Calculated properties

| compound | space group | functional | volume [Å³/atom] | expt. |
|---|---|---|---|---|
| Hf2Os4ScZr | I4/mmm | r²SCAN | 17.0 | - |
| AuSTl | P42/nmc | r²SCAN | 27.5 | - |
| AgAuGeSe3 | Cc | r²SCAN | 25.8 | - |
| Ca3Ta2Nb4O12 | Pmm2 | r²SCAN | 12.5 | - |
| W6Mo4Tc3Al | P4/mmm | GGA-PBEsol | 15.1 | - |
| C54 Ge2Ti | Fddd | r²SCAN | 15.8 | volume = 15.97 Å³/atom (diffraction) |
| Cl2SW | Cmcm | r2SCAN+U+rVV10 | 24.2 | - |
| S8V5 | C2/m | r²SCAN | 17.4 | - |
| galena (PbS) | Fm-3m | HSEsol | 25.6 | volume = 26.15 Å³/atom (diffraction) |
| AgCu2LiO4 | C2/m | r2SCAN+U | 10.6 | - |
| ClHOZn | Pna21 | GGA-PBEsol | 15.9 | - |
| Cs4Na4Sb | I4/m | r²SCAN | 65.6 | - |
| BiO6Ta2 | P4/mmm | GGA-PBEsol | 13.8 | - |
| Tl2HgSe2 | Cmc21 | r2SCAN+rVV10 | 30.5 | - |
| geikielite (MgO3Ti) | R-3 | r²SCAN | 10.2 | volume = 10.26 Å³/atom (diffraction) |
| KS2Sb | C2/c | r2SCAN+rVV10 | 28.6 | - |